Computed values

1. wurtzite CdSe (P63mc): PET-OMAD-S (machine-learned potential) arithmetic mean of the Voigt and Reuss shear moduli 14.21 GPa, Young's modulus (Voigt–Reuss–Hill average) 39.02 GPa, elastic stiffness constant C11 70.70 GPa, elastic stiffness constant C12 44.68 GPa, elastic stiffness constant C13 37.22 GPa, elastic stiffness constant C33 82.03 GPa [experiment: shear modulus 15.29 GPa (polycrystal, 295 K, from pulse-echo speeds of sound), Young's modulus 42 GPa, C11 74 GPa (hexagonal, class 6mm), C12 45.2 GPa (hexagonal, point group 6mm, single crystal), C13 39.3 GPa (hexagonal, point group 6mm, single crystal), C33 83.6 GPa (hexagonal, single crystal, constant electric field)]